DFT results

NiU₂C₂ in No. 139 | DFT (r2SCAN) | heat of formation -0.28 eV/atom
FeRh3 in I4/mmm | DFT (r2SCAN) | atomic volume 13.5 Å³/atom
ScFe2H4 in I41/a | DFT (r2SCAN) | net spin moment 0.78 μB per atom
IrHfK₂O₆ in No. 225 | DFT (r2SCAN) | D_calc 7.09 g/cc | ΔE vs. competing phases -33 meV atom⁻¹ | cohesive energy E_c 5.30 eV/atom
Li2ZnSiO4 in Pmn21, start: r²SCAN | GW (G0W0@r2SCAN) | calculated electronic band gap 7.16 eV
Ta₂Se in No. 129 | r2SCAN+rVV10 | D_calc 12.94 g/cc | cohesive energy E_c 7.00 eV/atom | density of states at the Fermi level 0.62 per eV per atom
ordered Mg₀.₈Cd₀.₂S in No. 87 | HSEsol | atomic volume 17.8 Å³/atom
TbTe (terbium monotelluride) in No. 225 | DFT (PBE) | atomic volume 29.5 Å³/atom [experiment: volume = 28.51 Å³/atom (diffraction)]
SnTiS₃ in No. 162 | r2SCAN+rVV10 | D_calc 3.06 g/cc | cohesive energy E_c 4.48 eV/atom | density of states at the Fermi level 0.094 per eV per atom
AuGd in No. 63 | DFT (r2SCAN) | calculated electronic band gap 0.00 eV
Co2TaWO8 in P2 | r2SCAN+U | calculated smallest direct band-gap energy E_g,dir 1.20 eV
MgNbO3 in R32 | DFT (r2SCAN) | net spin moment 0.00 μB per atom
K2CrCl4 in Cmce | r2SCAN+rVV10 fit to orders, Monte Carlo | Curie temperature from energy mapping 234 K
Ru6IrB3 in P63mc | DFT (r2SCAN) | net spin moment 0.00 μB per atom
beta-disodium disulfide | hybrid DFT (HSE06) | calculated electronic band gap 2.34 eV
Zr₂U₂C₃N in No. 166 | DFT (r2SCAN) | D_calc 10.47 g/cc | ΔE vs. competing phases 23 meV atom⁻¹ | cohesive energy E_c 7.18 eV/atom | density of states at the Fermi level 0.80 per eV per atom